Calculated properties

When the (010) surface of TiRe (Cmmm) (18.2 Å film) is calculated with PBE, the E<sub>surf</sub> is 2.55 J/m2. We ran optB88-vdW on the (010) facet of Zn<sub>3</sub>S<sub>2</sub>Se (Imm2, #44) (11.6 Å thick layer) and found that its IP is 5.96 eV. We ran PET-MAD-S 1.6+D3(BJ) (machine-learned potential) on CuI (P3m1) and found that its mean atomic volume is 25.9 Å3/atom. In the lab, CuI (F-43m) shows a volume of 29.08 Å³/atom (diffraction). When BiSrBaCl (P4/mmm, #123) is calculated with HSE06 (remark: doubtful: the step to a band edge, which was taken from another method's bands, may not hold here), the computed E<sub>gap</sub> is 0.00 eV. When the (001) facet of NaCl-type yttrium monobismuthide (6.3 Å thick layer) is calculated with PBE, the E<sub>surf</sub> is 0.46 J/m2. We ran LDA on ordered InSe<sub>0.5</sub>S<sub>0.5</sub> (R3m, #160) and found that its average electron effective mass is 0.09 m_e. When the (100) facet of NiCoGeSi (P2<sub>1</sub>, #4) (9.0 Å thick layer) is calculated with PBEsol, the density of electronic states g(E) within roughly 0.2 eV on either side of the Fermi level is 0.609 states/eV per atom. When the (10-10) facet of CuTa (R-3m, #166) (4.8 Å thick layer) is calculated with PET-OMAD-S (machine-learned potential), the E<sub>surf</sub> is 1.96 J/m2.